Computed values

Task: estimate the HSEsol result for tetragonal Y$_{2}$Fe$_{14}$B (P4$_{2}$/mnm, #136).
Answer: lattice constant a 8.747 Å and lattice constant c 12.093 Å
In the lab, it shows a = 8.761, c = 12.032 Å (300 K).

Q: What does r2SCAN+rVV10 give for tetragonal erbium phosphate (ErPO$_{4}$) (I4$_{1}$/amd, #141) (remark: the highest of several in any direction)?
A: The LO phonon at Γ is 1197 cm⁻¹.

Q: What does BEEF-vdW give for chromium germanium carbide MAX phase (P6$_{3}$/mmc, #194)?
A: The isotropic shear modulus is 89.2 GPa, the isotropic Young's modulus is 228 GPa, the isotropic Poisson's ratio is 0.277, the elastic constant C11 is 272 GPa, the elastic constant C12 is 122 GPa and the elastic constant C13 is 109 GPa.
In experiments on it, the shear modulus is 80 GPa (211 MAX phase), the Young's modulus is 245 GPa and the Poisson's ratio is 0.29 (ultrasound).

Task: estimate the r2SCAN+D3 result for chalcopyrite manganese germanium diarsenide.
Answer: energy of formation -0.2 eV per atom

Task: estimate the vdW-DF2 result for orthorhombic Cs$_{2}$HgSn$_{3}$S$_{8}$ (P2$_{1}$2$_{1}$2$_{1}$, #19).
Answer: energy of formation -0.7 eV per atom

Q: What does SCAN give for hexagonal calcium fluoride phosphate (Ca$_{5}$(PO$_{4}$)$_{3}$F) (P6$_{3}$/m, #176)?
A: The volume is 12 Å³ per atom.
When it is measured, the volume is 12.47 Å³/atom (diffraction).

Q: What does revPBE give for rock salt terbium nitride?
A: The energy of formation is -1.5 eV per atom.
In experiments on it, the formation enthalpy is -350 kJ/mol (powder, 298 K, oxide melt solution calorimetry).

Task: estimate the hybrid DFT (HSE06) result for monoclinic Ca$_{3}$ZrSi$_{2}$O$_{9}$ (P2$_{1}$/c, #14).
Answer: calculated least direct gap 6.54 eV

Task: estimate the HSE06+D3 result for Na2In2GeS6 (Cc).
Answer: energy of formation -0.9 eV per atom

Task: estimate the r2SCAN0 result for monoclinic zirconium tetrachloride (ZrCl$_{4}$) (P2/c, #13).
Answer: energy of formation -2.1 eV per atom
In experiments on ZrCl4 (P2/c), the formation enthalpy is -230 kcal/mol (298 K).

Q: What does HSE06, corrected for spin-orbit coupling give for pyrite-type osmium diselenide?
A: The energy of formation is -0.3 eV per atom.
In experiments on it, the formation enthalpy is -28.7 kcal/mol (298 K).

Task: estimate the r2SCAN-L result for orthorhombic K$_{3}$Cu$_{3}$Th$_{2}$S$_{7}$ (Cmcm, #63).
Answer: lattice constant a 4.055 Å, lattice constant b 14.123 Å and lattice constant c 24.653 Å

Q: What does r2SCAN+D3 give for tetragonal dicobalt boride (Co$_{2}$B) (I4/mcm, #140)?
A: The net moment is 0.9 μB per atom.
Experimentally, it has a saturation moment per atom of 0.507 μB (Al2Cu type, bulk magnetic measurements).

Q: What does revTPSS give for SrMn2As2 (P-3m1)?
A: The lattice constant a is 4.200 Å and the lattice constant c is 7.241 Å.
Experimentally, it has a = 4.306, c = 7.315 Å (X-ray diffraction).

Q: What does DFT (PBE) give for monoclinic Y$_{2}$Mo$_{4}$O$_{15}$ (P2$_{1}$/c, #14)?
A: The lattice constant a is 7.016 Å, the lattice constant b is 9.656 Å, the lattice constant c is 10.730 Å and the cell angle β is 104.60 degrees.
As measured, it has a = 6.811, b = 9.583, c = 10.512 Å (monoclinic, single crystal, 293 K, single-crystal X-ray diffraction, on the paper's own axes).

Task: estimate the r2SCANh result for monoclinic lanthanum calcium oxyborate (Ca$_{4}$LaO(BO$_{3}$)$_{3}$) (Cm, #8).
Answer: isotropic shear modulus 42.3 GPa, isotropic Young's modulus 112 GPa, isotropic Poisson's ratio 0.321, elastic constant C11 162 GPa, elastic constant C12 69.8 GPa and elastic constant C13 84.8 GPa